Simulation summary

| Compound | Space group | Case | Functional | Remark | Result | experiment |
|---|---|---|---|---|---|---|
| rock-salt GeC | Fm-3m, no. 225 | - | SevenNet-0 (machine-learned potential) | - | atomic volume 10.4 Å³ per atom | - |
| B2PSb | R3m, no. 160 | - | GGA-PBEsol | doubtful: the gap is so narrow that the bands may be inverted | electron effective mass m* 0.31 m_e | - |
| WVSe4 | P-6m2, no. 187 | on the lattice of WMoSe4 | GGA-PBEsol | - | density of states N(E) averaged over approximately EF ± 0.2 eV 0.258 states/eV per atom; spin polarization around the Fermi energy -22.54 %; largest on-site spin moment 1.038 μ_B | - |
| KHfPBr2 | P-6m2, no. 187 | - | PW91 | - | formation energy from the elements -1.33 eV/atom | - |
| ordered Mg0.75Cd0.25Te | P-43m, no. 215 | - | r²SCAN | - | calculated min. direct gap 2.315 eV | Mg0.75Cd0.25Te (alloy, F-43m): band gap = 2.8 eV (film) |
| Ca2SnPCl3 | P4/mmm | - | GGA-PBEsol | doubtful: the k-mesh, or the interpolation on it, may be too coarse | density of states N(E) averaged over approximately EF ± 0.2 eV 0.129 states/eV per atom | - |
| PtTe2 | - | sheet | WC | - | calculated E_gap 0.72 eV | - |
| antiperovskite Cr3GaN | Pm-3m, no. 221 | - | SCAN | - | density of states N(E) averaged over approximately EF ± 0.2 eV 0.889 states/eV per atom | - |